First-principles data

## GeSi3O8 (P321), P321 order with 50% unlike pairs
r²SCAN results
energy relative to the P3 order: -0.010 meV/atom

## CN2NbTaV (#38), -3% biaxial strain in the (010) plane
PBEsol results
density of states within about 0.4 eV of the Fermi level: 0.336 states/eV per atom
energy relative to the unstrained cell: 37.22 meV/atom
mean in-plane stress, positive in tension: -18.73 GPa

## Pt3IrSi4 (Pm)
PBEsol results
remark: doubtful: it includes the strain energy of another functional's geometry
energy of formation: -0.74 eV/atom

## α-LiGaO2 (R-3m)
PBEsol results
lattice constant a: 2.916 Å
lattice constant c: 14.43 Å
density: 5.094 g/cm³
mean distance to the nearest neighbour: 2.038 Å
shortest distance from Ga to its first shell of neighbours: 2.004 Å
longest distance from Ga to its first shell of neighbours: 2.004 Å
experimental value: a = 2.911, c = 14.466 Å (powder); LiGaO2 (orthorhombic, Pna21): density 4.17 g/cm³ (single crystal)